At the TPSSh level, Na3Ba3P2Bi (P-62m) (under 3 GPa) shows a volume per atom of 28.6 Å³/atom.

According to GGA-PBEsol, ordered Ga0.5Al0.5Sb0.625As0.375 (P3m1) (-0.75% equibiaxial strain in (11-20)) has a volume per atom of 26.3 Å³/atom.

At the MACE-MPA-0 (machine-learned potential) level, ordered Y3Sc0.5Al0.5N4 (P2/m) shows a volume per atom of 13.6 Å³/atom.

At the PBEsol+D3(BJ) level, ordered Mg0.25Cd0.25Zn0.25Hg0.25S (Pmm2) shows a volume per atom of 22.2 Å³/atom.

According to MACE-MPA-0+D3(BJ) (machine-learned potential), C7H4NiO2S7 (C2/c) (under 2 GPa) has a volume per atom of 14.4 Å³/atom. In the lab, C7H4NiO2S7 (C2/c) at ambient pressure shows a volume of 15.38 Å³/atom (diffraction).

At the rigid-ion Morse (force field) level, geikielite (MgTiO3) (R-3) (R-3-type order, 25% pairs of dissimilar atoms) shows a volume per atom of 10.6 Å³/atom. As measured, MgTiO3 (R-3) has a volume of 10.26 Å³/atom (diffraction).

According to PET-OMAD-S (machine-learned potential), Au2Cu3 (Fdd2) has a volume per atom of 13.7 Å³/atom.

According to PET-OMat-S (machine-learned potential), Al2Fe3Ge (R-3m) (remark: not the ground state) has a volume per atom of 13.1 Å³/atom.

At the PET-MAD-S 1.6 (machine-learned potential) level, Nb2TiTa2C5 (R3m) shows a volume per atom of 11.0 Å³/atom.

At the GGA-PBEsol level, BeGa2Te4 (I-4) (+1% biaxial strain in the (001) plane) shows a volume per atom of 28.1 Å³/atom.

At the HSE06+D3 level, CHI3 (P63) (at 3 GPa) shows a volume per atom of 25.1 Å³/atom.

According to GGA-PBEsol, NbRuCoGa (F-43m) has a volume per atom of 13.7 Å³/atom.

At the SG4 level, Ba7Sb3N2 (I4/mmm) (under 4.5 GPa) shows a volume per atom of 30.7 Å³/atom.

At the PET-MAD-S 1.6 (machine-learned potential) level, ZnO shows a volume per atom of 11.8 Å³/atom. As measured, it has a volume of 11.80 Å³/atom (diffraction).

According to PET-OMat-S+D3(BJ) (machine-learned potential), Be2Cd3SSe4 (I-4m2) (+3% equibiaxial strain in (001)) has a volume per atom of 23.2 Å³/atom.

According to r2SCAN+rVV10, Ta3WTi2C6 (P-3m1) (-0.5% axial strain in the [11-20] direction) has a volume per atom of 10.6 Å³/atom.